Calculated properties

Within RPBE, TaVS5 (I4mm) is found to have an electronic density of states near the Fermi level (within about 0.2 eV) of 0.563 states/eV per atom.
Within DFT (PBEsol), GaAlPSb (Pmm2) ((010) in-plane biaxial strain of -1%) is found to have a volume of 24 Å³/atom.
Within DFT (PBE), MgCo6Ge3Si3 (P-6m2) ((0001) in-plane biaxial strain of -1.2%) is found to have an electronic density of states near the Fermi level (within about 0.4 eV) of 0.539 states/eV per atom, an E(ε) − E(0) of 4.533 meV per atom and an average in-plane stress (tensile positive) of -4.582 GPa.
Within hybrid DFT (HSE06), MgZnO2 (P3m1) is found to have a computed Eg^dir of 3.410 eV. Experiment gives MgZnO2 (alloy, P63mc) a band gap of 4.5 eV (film).
Within PET-OMat-S (machine-learned potential), PdNi3Ge2Si2 (Pm) is found to have a volume of 14 Å³/atom.
Within DFT (r2SCAN), 51R-SiC (R3m) ((0001) in-plane biaxial strain of +0.5%) is found to have a lattice parameter a of 3.093 Å, a unit cell dimension c of 128.3 Å, a calculated density of 3.195 g cm⁻³, an average nearest-neighbor distance ⟨dNN⟩ of 1.890 Å, a smallest first-neighbour distance of carbon of 1.888 Å and a distance from C to its farthest first-shell neighbor of 1.895 Å. Experiment gives unstrained SiC (51R, R3m) a = 3.073, c = 128.17 Å and a density of 3.218 g/cm³ (300 K).
Within DFT (PBE), NbCu2 (P6422) (at 3 GPa) is found to have a volume change of -1.608 %.
BaTe3 (P-421m) (+2.4% uniaxial strain along [100]) was studied in HSE06@PBE, where its computed VBM–CBM gap equals 1.2 eV.
Within DFT (PBE), TaWC2 (R-3m) is found to have an electronic density of states near the Fermi level (within about 0.2 eV) of 0.388 states/eV per atom and an avg. Fermi velocity vF of 7.310 10⁵ m/s.
HfSe2 (I-42d) was studied in DFT (PBE), where its calculated density equals 5.228 g cm⁻³, its average nearest-neighbor distance ⟨dNN⟩ equals 2.527 Å, its lattice parameter a equals 6.266 Å, its unit cell dimension c equals 10.88 Å and its mean distance d_avg of the 4 nearest atoms from the Hf site equals 2.527 Å. Experimentally, HfSe2 (P-3m1) has a density of 7.46 g/cm³.
Within DFT (LDA), Sc3InN4 (C2/m) is found to have an effective mass of electrons of 0.48 m₀.
InGaGe (P63/mmc) (constrained to the InAlGe lattice) was studied in PBE+D3 (remark: doubtful), where its electronic density of states near the Fermi level (within about 0.2 eV) equals 0.382 states/eV per atom.
Within DFT (PBE), PbCaTi2O6 (P4/mmm) (at a pressure of 3 GPa) is found to have a volume of 12 Å³/atom.
Within DFT (PBEsol), PbSn (Pmma) is found to have a lowest optical-branch frequency at the BZ center (negative for an imaginary mode) of 14.46 cm^-1.
Within r2SCAN+D3(BJ), AsI3 (R-3) (at a pressure of 1 GPa) (remark: doubtful) is found to have a harmonic mean of the directional hole effective masses of 0.904 m₀.
Within DFT (PBE), W2N (P-31m) ((0001) in-plane biaxial strain of -2%) is found to have a lattice parameter a of 5.077 Å, a unit cell dimension c of 4.988 Å, a calculated density of 17.08 g cm⁻³, an average nearest-neighbor distance ⟨dNN⟩ of 2.080 Å, a smallest first-neighbour distance of tungsten of 2.067 Å and a distance from W to its farthest first-shell neighbor of 2.128 Å. Experimentally, unstrained W2N (cubic, Fm-3m) has a density of 17.7 g/cm³.
Within DFT (r2SCAN), a sheet of HfSn3Se6S2 (-1.5% biaxial strain in its plane) (remark: doubtful) is found to have a harmonic mean of the directional hole effective masses of 0.548 m₀.
Within PET-OMat-S (machine-learned potential), Hf2CrN3 (I4/mmm) is found to have a compression modulus of 238 GPa.
NaCl-type NaH was studied in DFT (PBEsol) (remark: without LO-TO splitting), where its highest Γ-point phonon frequency equals 521 cm^-1. Experiment gives it a highest zone-centre phonon of 500.3 cm⁻¹ (powder, zone-centre TO phonon).
Ba5EuGe6Si2 (Cmmm) was studied in PBE+U, where its net magnetic moment μ equals 0.5 μB/atom.
Zr2Ti3N5 (C2/m) (at a pressure of 3 GPa) was studied in DFT (PBEsol), where its volume equals 10 Å³/atom.
Within PET-OMat-S (machine-learned potential), GaAs (P63/mmc) is found to have a volume of 20 Å³/atom. In the lab, GaAs (F-43m) shows a volume of 22.59 Å³/atom (diffraction).
Within DFT (r2SCAN), Sc2InN3 (P-3m1) (constrained to the Sc2GaN3 lattice) is found to have a static dielectric constant ε0 of 29.
Within DFT (PBEsol), Al3BP3Sb (P3m1) is found to have a calculated density of 3.185 g cm⁻³, an average nearest-neighbor distance ⟨dNN⟩ of 2.312 Å, a lattice parameter a of 3.783 Å, a unit cell dimension c of 12.89 Å and a mean distance d_avg of the 4 nearest atoms from the Al site of 2.396 Å.